How well do first-principles methods describe Ni3ZnN (Pm-3m)?

Debye temperature
- calculated, r²SCAN: 467 K
- experiment: 336 K (calorimetric, specific heat)

Band gap
- calculated, PBE+rVV10L: 0.00 eV
- calculated, SCAN: 0.00 eV
- calculated, WC: 0.00 eV
- calculated, BLYP: 0.00 eV
- calculated, revPBE: 0.00 eV
- calculated, rSCAN: 0.00 eV
- calculated, PBEsol: 0.00 eV
- calculated, r²SCAN: 0.00 eV
- calculated, PBE: 0.00 eV
- calculated, LDA: 0.00 eV
- experiment: 0 eV (perovskite, a metal, no gap)

Superconducting temperature
- calculated, isotropic Eliashberg theory in PBEsol: 11.2 K
- calculated, anisotropic Eliashberg theory in PBEsol: 12 K
- experiment: 3 K (cubic anti-perovskite)

Lattice constant a
- calculated, r²SCAN: 3.73 Å
- calculated, PBE: 3.768 Å
- calculated, PBEsol: 3.71 Å
- experiment: 3.756 Å (powder)
- experiment: 3.765 Å (298 K, powder X-ray diffraction)